DFT results

crystal, case, functional, remark, result, experiment
β-BaZrF6, potassium incorporated on the barium sublattice, r²SCAN with HSE06 band edges, further charges may be stable, 300 K emission peak width (FWHM) for capture of a CBM electron by the 0 charge state 1.07 eV, -
ordered chalcopyrite ZnSnP2(110) slab, "top layer P, then ZnSn, from the bulk band edges", HSE06 hybrid DFT, -, VBM depth below vacuum 5.59 eV, ZnSnP2 (I-42d): ionisation energy = 5.2 eV